Computed values

Ce3 In1 in Pm-3m, -0.75% biaxial strain parallel to (110) by GGA-PBEsol => mass density 8.681 g/cm³, mean nearest-neighbor separation 3.295 Å, d_min(In–first shell) 3.295 Å, largest In–ligand distance in the first coordination shell 3.333 Å, lattice strain perpendicular to the (110) planes 0.397 %
c-Zr3N4 in I-43d by WC => direction-averaged hole mass mh (harmonic mean) 0.717 m_e
Co1 Cu2 Se4 Sn1 in Fmm2, +3% strain along [001], no Poisson relaxation by LDA => average DOS within approximately ±0.4 eV of the Fermi level 0.555 states/eV per atom, largest local spin magnetic moment μ_spin 1.792 μB
La2 Nb1 O8 Ta1 in P2 by AM05 => direction-averaged hole mass mh (harmonic mean) 1.905 m_e
Ge2SbAsTe5 in P3m1, +0.8% biaxial strain in the (0001) plane by HSE06@PBE (remark: doubtful: the step to a band edge, which was taken from another method's bands, may not hold here) => computed Eg (direct) 0.465 eV
C2 Ge1 Sn3 in Imm2 by optB88-vdW => volume 20.9 Å3/atom
Mo2 S1 Se3 in P3m1 by LDA => direction-averaged hole mass mh (harmonic mean) 1.084 m_e
Mg1 O2 Zn1 in P3m1 by LDA => volume 11.5 Å3/atom
Ca1 Mg14 Nb1 in P-6m2 by GGA-PBEsol => lattice parameter along the a axis 6.419 Å, lattice parameter c 10.17 Å, mass density 2.165 g/cm³, mean nearest-neighbor separation 3.060 Å
Al1 Ga1 O3 in R3c, under uniaxial strain of +2.4% in the [0001] direction by PBE0@PBE => computed Eg (direct) 6.298 eV; vs lab value: Al1 Ga1 O3 (alloy, R-3c): band gap 6.45 eV (film, XPS energy-loss onset)
hexagonal MoTe2, under uniaxial strain of +3.6% in the [1-100] direction by vdW-DF-cx => direction-averaged hole mass mh (harmonic mean) 1.145 m_e, energy relative to the unstrained structure 12.12 meV/atom, uniaxial stress (+ tensile, − compressive) 4.171 GPa
Sc2GaAlO6 in Cm by B3LYP => computed Eg (direct) 4.945 eV